Calculated properties

PET-MAD-S 1.6 (machine-learned potential) predicts that MgCdW$_2$O$_6$ (R3, #146) (remark: without LO-TO splitting) has a highest optical phonon frequency at Γ of 739 cm⁻¹.
DFT (PBEsol) gives Mg$_4$ZnCdO$_6$ (Pm, #6) (-1% biaxial strain in the (001) plane) an average electron effective mass of 0.29 m_0.
PBE+D3(BJ) predicts that AlPS4 (P-42c) has an atomic volume of 23 Å³/atom. As measured, AlPS4 (P222) has a volume of 23.99 Å³/atom (diffraction).
DFT-LDA gives Mg3SnZn2O6 (Cm) a calculated minimum direct band gap of 1.674 eV.
PET-OMat-S (machine-learned potential) predicts that Ta$_2$Nb$_2$Si$_3$Ge (Pm, #6) (+0.75% biaxial strain in the (001) plane) has a ΔE vs. the undeformed cell of 0.725 meV atom⁻¹ and an average in-plane normal stress (+ tensile, − compressive) of 0.944 GPa.
DFT (PBEsol) gives W$_2$MoSi$_6$ (C2/m, #12) (+0.75% biaxial strain in the (001) plane) a longest Mo bond length in the first coordination shell of 2.639 Å and a lattice strain Δd/d$_0$ of the (001) planes of -0.349 %.
DFT (PBE) predicts that ZrHf2TaSi8 (C222) (on the lattice of ZrTi2TaSi8) has an electronic density of states near the Fermi level (within about 0.4 eV) of 0.241 states/eV per atom.
DFT (PBE) gives GaSb (P63/mmc) an atomic volume of 25 Å³/atom.